DFT results

PbTi2SnO6 in P4/mmm | DFT-r2SCAN | enthalpy of formation -2.43 eV atom⁻¹
Hf2V3Si in P63/mmc | DFT-PBE | net spin moment 0.00 μB per atom
Ge1 S2 in Ibam, +1.2% biaxial strain in the (001) plane | r2SCAN+D3(BJ) | distance from germanium to the furthest atom in its first coordination sphere 2.227 Å | lattice strain Δd/d<sub>0</sub> of the (001) planes -0.029 %
Cd3 In1 in I4/mmm, at 8 GPa | optB88-vdW | volume per atom 20.8 Å3/atom
Br4 Zr1 in P2/c | r2SCAN+D3(BJ) (remark: doubtful) | average electron effective mass 3.16 m_e
romarchite (SnO), -1.2% biaxial strain in the (001) plane | PBE+D3(BJ) | lattice constant a 3.792 Å | c-axis lattice parameter 4.784 Å | theoretical density 6.505 g/cm³ | nearest-neighbor distance averaged over all atoms 2.232 Å | minimum first-shell distance around O 2.232 Å | distance from oxygen to the furthest atom in its first coordination sphere 2.232 Å; vs observed: unstrained SnO (tP4, P4/nmm): density = 6.45 g/cm³; unstrained SnO (tetragonal, P4/nmm): a = 3.77 Å
F2 Hf1 N2 Zr1 in P-4m2 | DFT-PBEsol (remark: without LO-TO splitting) | top zone-centre optical mode 656 1/cm
diamond cubic Si | DFT (LDA) | G<sub>H</sub> 65.84 GPa | Young's modulus E in the Hill approximation 161.0 GPa | second-order elastic constant C<sub>11</sub> 164.0 GPa | second-order elastic constant C<sub>12</sub> 63.12 GPa | second-order elastic constant C<sub>44</sub> 78.71 GPa; vs observed: shear modulus = 66.2 GPa, Young's modulus = 160 GPa (diamond), C11 = 165.64 GPa (diamond, single crystal), C12 = 63.9 GPa (diamond cubic, single crystal, 300 K, picosecond acoustics phonon imaging), C44 = 79.56 GPa (cubic, single crystal)
rock-salt ZnO in Fm-3m, +0.8% biaxial strain in the (001) plane | PBE+D3(BJ) | hole eff. mass (directional harmonic avg.) 0.762 m_e | strain energy E<sub>s</sub> 0.819 meV atom⁻¹ | mean in-plane stress σ<sub>∥</sub> (positive = tensile) 1.611 GPa; vs observed: unstrained ZnO (wurtzite, P63mc): hole mass = 0.59 m_e (single value)
Al2 La1 O6 Y1 in Imm2 | MACE-MPA-0 (machine-learned potential) | G<sub>H</sub> 108.0 GPa | Young's modulus E in the Hill approximation 271.6 GPa
Co1 Fe3 Pt4 in C2/m, +0.5% uniaxial strain along [001] | DFT-PBE | net spin moment 1.54 μB per atom
Ge1 Sn1 Te2, nanosheet | DFT-PBEsol (remark: doubtful) | E<sub>vac</sub> − E<sub>VBM</sub> 3.95 eV
Al1 As4 Ga5 P2 in R3 | DFT-PBEsol | enthalpy of formation -0.35 eV atom⁻¹
Al3 Ga1 O8 Zn2 in Cm, -4.5% biaxial strain in the (010) plane, other dimensions held | PBE+D4 | average electron effective mass 0.37 m_e
Cd2 Eu1 Sb2 in P-3m1, at 6 GPa | DFT-PBE (remark: doubtful) | DOS within ~0.2 eV of E<sub>F</sub> 0.237 states/eV per atom | spin polarization around the Fermi energy 78.40 %
Ge1 Ni1 Pt1 Si1 in P4mm | DFT (LDA) | DOS within ~0.2 eV of E<sub>F</sub> 0.267 states/eV per atom | mean carrier speed at the Fermi energy 6.106 10⁵ m/s